First-principles data

Within PBEsol, FeMnO8S2 (C2/m) is found to have a largest spin moment on one atom of 4.411 μB. Within RPBE, a neutral Cl vacancy defect (Vac_Cl) in ordered KI0.75Cl0.25 (Pm-3m) (32-atom supercell, referenced to the pure elements) (remark: doubtful: it includes the strain energy of another functional's geometry) is found to have a defect formation energy of 5.4 eV. In the lab, Te (P3121) shows a work function of 4.95 eV. Within LDA, the Te(0001) surface (P3_121) (8.0 Å thick) (remark: doubtful) is found to have a work function of 5.2 eV. the ordered PbS0.6Te0.4(11-20) surface (R-3m) (8.6 Å thick) was studied in MACE-MPA-0 (machine-learned potential), where its surface energy equals 0.2 J/m². Within PBEsol, Bi2Ge2S5 (Cm) is found to have a mean electron mass of 0.20 electron masses. Within r²SCAN, P-site As (As_P) in ordered InSb0.25P0.75 (P-43m) (1 out of 12) is found to have a calculated widest gap near the Fermi level of 0.302 eV and a calculated gap between filled and empty levels of 0.302 eV. Within RPBE, the (110) surface of TaNb (Pm-3m) (7.0 Å film) is found to have a density of states within about 0.2 eV of the Fermi level of 1.169 states/eV per atom. Within WC, a neutral native K interstitial (K_i) in K2NbO6Ta (P4/mmm) (30-atom supercell, referenced to the pure elements) (remark: doubtful: it includes the strain energy of another functional's geometry) is found to have a defect formation energy of 4.3 eV.